crystal & space group & theory & result & experiment \\
\hline
orthorhombic MgSiN$_{2}$ & - & vdW-DF-cx & computed smallest direct gap 4.472 eV & MgSiN2 (Pna21): smallest direct gap 6.35 eV (film, optical transmittance) \\
Ta2RuCu & P4mm & LAK & DOS near E$_{F}$ (about ±0.2 eV) 0.387 states/eV per atom; average Fermi velocity 4.305 10⁵ m/s & - \\